Calculated properties

* intermetallic CaMg2Bi2 (#164): PBEsol lattice constant a 4.732 Å, lattice constant c 7.593 Å; vs expt.: a = 4.73, c = 7.68 Å (diffraction)
* Cs2GeF6 (#164): LDA formation energy -2.99 eV per atom